Simulation summary

When MgCaO2 in Pmmn is calculated with HSE06 hybrid DFT, the theoretical bandgap energy is 5.9 eV.

We ran HSE06 hybrid DFT on BeSe2Te2Zn3 in Pmm2 (at 1.5 GPa) and found that its theoretical bandgap energy is 2.4 eV.

When CuF4Rh in Cmmm is calculated with r2SCAN+D3(BJ), the theoretical bandgap energy is 0.0 eV.

We ran HSE06 hybrid DFT on As4B4InN in R3m and found that its theoretical bandgap energy is 1.0 eV.

We ran vdW-DF on ScInBiO2 in I4mm (+1.2% biaxial strain in the (001) plane) and found that its theoretical bandgap energy is 0.0 eV.

We ran PBE0-1/3+SOC on Ag3BiO6Tl2 in C2/m (+1.6% biaxial strain in the (100) plane) and found that its theoretical bandgap energy is 3.4 eV.

We ran rSCAN on AuBr3Na4 in Cmmm and found that its theoretical bandgap energy is 2.8 eV.

We ran BEEF-vdW on Co2DyTi2 in I4/mmm (-0.75% uniaxial strain along [100]) and found that its theoretical bandgap energy is 0.0 eV.

When Al4As3InNP in Cm (on the lattice of Al4GaNPAs3) is calculated with TASK, the theoretical bandgap energy is 1.8 eV.

We ran HSEsol on AlBiO3 in Cm and found that its theoretical bandgap energy is 3.2 eV.

When CaSe3Sn2 in P-3m1 is calculated with HSE03, the theoretical bandgap energy is 0.5 eV.

We ran HSE06 hybrid DFT on strontium hexafluorogermanate in Fm-3m (+1.2% biaxial strain in the (111) plane) and found that its theoretical bandgap energy is 8.6 eV.

We ran DFT-LDA on LaPtSb in F-43m and found that its theoretical bandgap energy is 0.3 eV.

When zinc-blende mercury sulfide (+1% uniaxial strain along [001]) is calculated with HSE06 hybrid DFT, the theoretical bandgap energy is 0.4 eV. Experiment gives HgS (F-43m) an optical gap of 0.54 eV (film, absorption edge from transmission and reflection).

We ran evGW0@r2SCAN on tetragonal lead titanate in P4mm (+1% uniaxial strain along [100]) and found that its theoretical bandgap energy is 4.0 eV.

When RbTlPb2Cl6 in R3 is calculated with LAK, the theoretical bandgap energy is 3.6 eV.